DFT results

1. CoPt2Cu in P4/mmm: optPBE-vdW V/N 13.9 Å³ per atom
2. NaAg3TiS4 in P-43m: MACE-MPA-0 (machine-learned potential) V/N 25.2 Å³ per atom
3. Al4Se3S in Cm: BEEF-vdW (remark: doubtful) conduction-band effective mass 0.55 m_e
4. Sn4SSeTe2 in R-3m, at 1.5 GPa: DFT-r2SCAN V/N 28.1 Å³ per atom
5. Mg5STe4 in Imm2: DFT-PBEsol bulk modulus K 39 GPa
6. CdAgCl3 in P-31m: HSE12s (remark: doubtful: it relaxed to a cell whose proportions differ from the given one's by over 8%) V/N 27.4 Å³ per atom
7. 2H-Ge, [0001], [11-20] shear strain component = +1.5%: BEEF-vdW (remark: without LO-TO splitting) maximum zone-center phonon frequency (no LO-TO splitting) 277 cm⁻¹; vs measured: unstrained Ge (4-layer polytype, P63/mmc): highest zone-centre phonon = 299 cm⁻¹ (powder, Raman)
8. Y2ZnIn in Fm-3m, (110) plane strained biaxially by +0.5%: DFT-HSE06 min. optical phonon freq. at Γ (imag. as negative) 111.3 cm⁻¹
9. SnGe5N8 in F-43m: DFT-r2SCAN (remark: doubtful) ΔEf 0.00 eV atom⁻¹
10. TiRuAl2 in F-43m: PET-MAD-S 1.6 (machine-learned potential) V/N 14.4 Å³ per atom
11. WPtCu in I4mm: DFT-PBEsol ΔEf -0.06 eV atom⁻¹
12. Ga4Al4TeSe7 in P3m1, +2% strain applied along the [11-20] axis: r2SCAN+D3(BJ) V/N 25.7 Å³ per atom
13. VHfCN in I-4m2: r2SCAN+SOC V/N 10.6 Å³ per atom
14. HfZr3W4N4 in I4mm: DFT-r2SCAN V/N 13.5 Å³ per atom
15. 4H-ZnS: B1WC calculated Eg 3.25 eV; vs measured: band gap = 3.85 eV (4H)
16. In2Ga4PAs5 in Pmm2, -3.6% uniaxial strain along [001]: B3LYP (remark: without LO-TO splitting) maximum zone-center phonon frequency (no LO-TO splitting) 345 cm⁻¹